Simulation summary

Q: What does r2SCAN+rVV10 give for Li2SiTeSe2 [Cmc21, orthorhombic]?
A: The mean atomic volume is 24.8 A^3/atom.

Task: estimate the r2SCAN result for LiMg4RhF12 [I41md, tetragonal].
Answer: modulus of elasticity in shear 45 GPa and modulus of elasticity in tension 116 GPa

Task: estimate the r2SCAN result for the (130) surface of Ba5Nb2O9(O2) [Cmcm, orthorhombic].
Answer: γ_surf 0.70 J/m2

Task: estimate the r2SCAN+rVV10 result for Li2VF6 [R-3, rhombohedral].
Answer: formation energy -3.17 eV/atom

Q: What does HSE06 give for YNi3Al4O12 [Im-3, cubic]?
A: The calculated bandgap energy is 3.22 eV.

Q: What does HSE06 give for LaNbO4 [P21/c, monoclinic]?
A: The mean atomic volume is 13.7 A^3/atom.
Experimentally, LaNbO4 (C2/c) has a volume of 13.95 Å³/atom (diffraction).

Q: What does r2SCAN+U give for CrWO4 [P21/c, monoclinic]?
A: The mass density is 7.77 g/cc and the formation energy with respect to competing phases is -30 meV atom⁻¹.

Q: What does r2SCAN give for Sc3Cu11 [Immm, orthorhombic]?
A: The E_surf for the lowest-energy termination of the most easily formed face is 1.33 J/m2 and the work function of the most stable termination of the lowest-energy surface is 3.83 eV.

Task: estimate the r2SCAN result for PbMg38O39 [I4/m, tetragonal].
Answer: mean atomic volume 9.5 A^3/atom

Task: estimate the r2SCAN result for Ca4Al2As2Se3 [R-3m, rhombohedral].
Answer: formation energy -1.63 eV/atom

Q: What does HSE06 give for BiCu2SbS4 [Cm, monoclinic]?
A: The calculated Eg (direct) is 1.61 eV.

Q: What does r2SCAN give for Hg2Ir2O7 [Fd-3m, cubic]?
A: The mean atomic volume is 12.1 A^3/atom.